According to DD-r2SCANH, a copper atom occupying a cadmium lattice site (Cu_Cd) in MgCd3Te4 in P-43m (site fraction 1/12) (remark: doubtful) has a net magnetic moment of the simulation cell (spin only) of 1 μB and a largest local spin magnetic moment μ_spin of 0.230 μB.
According to vdW-DF, Sn3PbF12 in P4/mmm (remark: doubtful: the cell's symmetry or starting geometry may have kept it from a lower structure) has an electron effective mass m* of 0.60 m₀.
According to r2SCAN+D3(BJ), a sheet of Sn2GeS2Se4 has a CBM depth below vacuum of 5.43 eV.
At the DFT (r2SCAN) level, Mn2Fe10Pt2CoNi in Imm2 shows a cell volume per atom of 12.5 Å³ per atom.
At the DFT-PBEsol level, Sr substituting for Y in fergusonite YNbO4 in C2/c (1 in 8) shows a substitutional energy of 4.39 eV.
At the DFT (LDA) level, a neutral C vacancy (site 3 of 3) in GeSi2C3 in Cm (54-atom cell) shows a calculated energy separation between the highest filled and lowest empty states of 0.111 eV.
At the rVV10 level, a bismuth atom occupying a tellurium lattice site (Bi_Te) in SnTe2 in C2/m (site fraction 1/16) shows a lattice parameter a of 7.749 angstrom, a b-axis lattice constant of 4.491 angstrom, a c-axis length of 5.719 angstrom, an average bond length at the dopant site (6 nearest neighbors) of 3.243 angstrom and a lattice volume change on a per-atom basis of 1.074 %.
According to r2SCAN+D3(BJ), a hafnium atom occupying a niobium lattice site (Hf_Nb) in scheelite LaNbO4 (doped with 25% hafnium) has a net magnetic moment of the simulation cell (spin only) of 1 μB and a largest local spin magnetic moment μ_spin of 0.137 μB.
At the HSEsol level, a neutral magnesium monovacancy (V_Mg) in D019 Mg3Y in P6_3/mmc (supercell of 24 atoms) shows a density of states N(E) averaged over approximately E_F ± 0.4 eV of 0.653 states/eV per atom.
According to DFT-PBEsol, EuPtSi in P213 has a lattice parameter a of 6.352 angstrom.
At the PET-OMat-S (machine-learned potential) level, Mo3MnGa2C2(11-20) surface in P3m1 (t_film = 4.5 Å) shows a specific surface energy of 2.18 J/m².
According to DFT-PBEsol, a phosphorus atom occupying a selenium lattice site (P_Se) (next to 1 As and 1 Se) in As2Se5 in Fdd2 (site fraction 1/20) has an average bond length at the dopant site (2 nearest neighbors) of 2.280 angstrom and a lattice volume change on a per-atom basis of -4.248 %.
At the MS1 level, ScV2(101) surface in I4/mmm (t_film = 9.0 Å) shows a density of states N(E) averaged over approximately E_F ± 0.2 eV of 1.055 states/eV per atom.
At the r2SCAN+SOC level, Ag2GeS2Se(110) surface in Cmc2_1 (t_film = 18.0 Å) (remark: doubtful: it includes the strain energy of another functional's geometry) shows a specific surface energy of 0.29 J/m².
According to DFT-PBEsol, a neutral sulfur monovacancy (V_S) (site 1 of 4) in Ca2GeS4 in P2_1 (28-atom supercell, referenced to the pure elements) has a defect formation enthalpy ΔH_f of 1.82 eV.
According to DFT (r2SCAN), a neutral silicon-on-titanium antisite defect (Si_Ti) in HfTiSi4 in Pmma (supercell of 48 atoms) has an average outward displacement of the defect's nearest neighbors of 0.008 angstrom and a largest atomic shift in the host crystal of 0.075 angstrom.
At the TM level, a neutral selenium-on-silver antisite defect (Se_Ag) (site 3 of 3) in Ag5SnSe6 in C2/m (supercell of 36 atoms) shows a density of states N(E) averaged over approximately E_F ± 0.4 eV of 0.403 states/eV per atom.
According to rev-vdW-DF2, a (11-20) film of Y3C2 (thickness t ≈ 7 Å) has an electron work function of 2.68 eV.
At the r2SCAN+rVV10 level, Sr3BeN2O(110) surface in P4/mmm (t_film = 10.6 Å) shows a calculated smallest direct gap of 1.282 eV.
At the SevenNet-l3i5 (machine-learned potential) level, a neutral copper monovacancy (V_Cu) (6-fold site) in Cu4GaP10 in R3m (30-atom supercell, referenced to the pure elements) shows a defect formation enthalpy ΔH_f of 0.74 eV.
At the PET-OMat-S+D3(BJ) (machine-learned potential) level, Sr3P2(10-10) surface in P-3m1 (t_film = 4.4 Å) shows a specific surface energy of 1.13 J/m².
At the hybrid DFT (HSE06) level, CaLaZnIn in F-43m shows a density of states N(E) averaged over approximately E_F ± 0.2 eV of 0.370 states/eV per atom and an avg. Fermi velocity v_F of 5.852 10⁵ m/s.
According to DFT (LDA), Rh2In3(0001) surface in P-3m1 (t_film = 10.9 Å) (remark: doubtful: it includes the strain energy of another functional's geometry) has a specific surface energy of 1.15 J/m².
According to DFT (LDA), Y2TiMnGa2B in Cm (remark: doubtful: it includes the strain energy of another functional's geometry) has an enthalpy of formation of -0.30 eV/atom.
According to DFT-PBEsol, a platinum atom occupying an iron lattice site (Pt_Fe) (14-fold site) in Fe4Al3B2 in P4/mmm (site fraction 1/16) has a density of states N(E) averaged over approximately E_F ± 0.4 eV of 0.457 states/eV per atom.
At the DFT (r2SCAN) level, a sheet of Hf3V2S10 in C2/m (1-layer slab) shows an electron work function of 6.31 eV.
At the AM05 level, a sheet of HfTiPt2Se8 (remark: doubtful) shows a CBM depth below vacuum of 4.49 eV.
According to hybrid DFT (HSE06), a tellurium atom occupying an antimony lattice site (Te_Sb) (site 4 of 4) in In5Al3As4Sb4 in R3m (site fraction 1/12) has a calculated energy separation between the highest filled and lowest empty states of 0.000 eV.
According to MVS, trirutile-type MgBi2O6(001) surface (t_film = 4.9 Å) has an IP of 6.85 eV.
According to PET-OMat-S (machine-learned potential), La4Pd3PtGe4N4 in I-42m has a v_t (polycrystal) of 2.288 km s⁻¹ and an elastic Debye temperature θ_D of 292.8 K.
Experimentally, SnS (orthorhombic (GeS-type, Pnma)) has an electron affinity of 3.78 eV ((100) face, photoemission plus optical absorption). At the r2SCAN+rVV10 level, SnS(100) surface in I4/m (t_film = 11.1 Å) shows a CBM depth below vacuum of 3.97 eV.
According to SevenNet-l3i5 (machine-learned potential), ZrPd2O6 in P-31m has a cell volume per atom of 11.9 Å³ per atom.